First-principles data

formula & space group & system & method & remark & result & lab value \\
\hline
Cu3TiS4 & I-42m & - & r²SCAN+rVV10 & - & density 4.19 g/cm3; energy relative to competing phases 38 meV/atom; cohesive energy of the solid 4.43 eV per atom; electronic DOS g(E_F) 0.76 per eV per atom & - \\
(101̄1)-oriented hexagonal yttrium disilicide surface & P6/mmm & - & RPBE & - & RPBE molecular adsorption energy of N₂ -0.11 eV & - \\
orthorhombic HfNbB₃ & Cmcm & - & r2SCAN & - & density 9.62 g/cm3; energy relative to competing phases 13 meV/atom; cohesive energy of the solid 7.24 eV per atom; electronic DOS g(E_F) 0.14 per eV per atom & - \\
tetragonal zinc orthotitanate & I4̄2d & - & r2SCAN & - & density 4.60 g/cm3; energy relative to competing phases 53 meV/atom; cohesive energy of the solid 5.03 eV per atom & Zn2TiO4 (spinel, Fd-3m): density = 5.33 g/cm³ (X-ray density) \\
(111)-oriented orthorhombic Ba₅Rh₁₄B₁₀ surface & Fmmm & - & the study of adsorption in HSE06 (starting from r²SCAN's structures) & - & energy of adsorption of CO from the Heyd–Scuseria–Ernzerhof (HSE06) functional -2.785 eV & - \\
tetragonal MgGa₂GeN₄ & I4̄2m & Fe interstitial defect & r²SCAN, against HSE06's band edges & - & donor ionization energy ΔE_D from the conduction band edge 0.69 eV; ionisation energy of the defect's deepest level with respect to the closer band edge 1.64 eV & - \\
Sm2RhGe3 & Fmmm & (110) surface & r2SCAN & - & E_vac − E_F 3.9 eV & - \\
LiInS2 & Pna21 & - & HSE06 & - & calculated band gap 3.3 eV & band gap = 3.56 eV (298 K) \\
BaCuO2 & Cmcm & (010) surface & r2SCAN & - & surface energy per unit area 0.5 J m⁻² & - \\
Sc2Co3Al & R-3m & - & r²SCAN+rVV10 & - & K_0 125 GPa & - \\
monoclinic InGa₂As₃ & Cc & - & r²SCAN+rVV10 & - & density 5.46 g/cm3; energy relative to competing phases 11 meV/atom; cohesive energy of the solid 3.38 eV per atom & - \\
Gd3YO6 & R-3 & (14-50) surface & r²SCAN+rVV10 & - & surface energy per unit area 1.6 J m⁻² & - \\
(101̄3)-oriented trigonal TiRh₃Zn₂ surface & P3̄m1 & - & r²SCAN+rVV10 & - & E_vac − E_F 4.7 eV & - \\
eta-Nb3Fe3N & Fd-3m & (311) surface & r2SCAN & - & surface energy per unit area 2.8 J m⁻² & - \\
(110)-oriented tetragonal Ta₈W surface & I4/mmm & - & r²SCAN+rVV10 & - & E_vac − E_F 4.9 eV & - \\
Hf5Sn3C & P63/mcm & - & r2SCAN & - & elongation of the Wulff polyhedron 1.14; degree of flatness of the equilibrium particle shape 1; largest {hkl} Wulff area fraction 44.9 %; ⟨γ⟩_Wulff 1.55 J m⁻²; formation energy at a particle size of 5 nm -0.374 eV per atom; Wulff shape sphericity Ψ 0.94 & - \\
monoclinic ZrNb₃N₆ & P2₁/m & - & r2SCAN & - & ΔE_f -1.3 eV per atom & - \\
hawleyite (cadmium sulfide) & - & - & r²SCANh & - & ΔE_f -0.8 eV per atom & formation enthalpy = -148 kJ/mol, or -0.765 eV per atom (give or take 0.022, at 298 K, by oxide melt solution calorimetry) \\
β-Mg3As2 & P-3m1 & - & r2SCAN & - & G-modulus 26 GPa; Young's modulus 69 GPa & - \\
orthorhombic NdMg₅Ni & Cmcm & - & r2SCAN & 4f moments left out & magnetic moment per atom 0.0 μB per atom & - \\
orthorhombic LiGe₂N₃ & Cmc2₁ & - & HSE06 & - & calculated E_g^dir 4.30 eV; calculated fundamental gap including spin–orbit effects 4.30 eV & band gap = 3.9 eV (powder, diffuse reflectance), band gap = 4.16 eV \\
(021)-oriented monoclinic Fe₆Ge₅ surface & C2/m & - & r2SCAN & - & E_vac − E_F 4.7 eV & - \\
orthorhombic La₂Cu₅Ga₃ & Ibam & - & r2SCAN & - & lowest E_f (antisite pair) 0.07 eV & - \\
(102)-oriented monoclinic FeRh₆Al₃ surface & P2₁/m & - & r2SCAN & - & surface energy per unit area 2.3 J m⁻² & - \\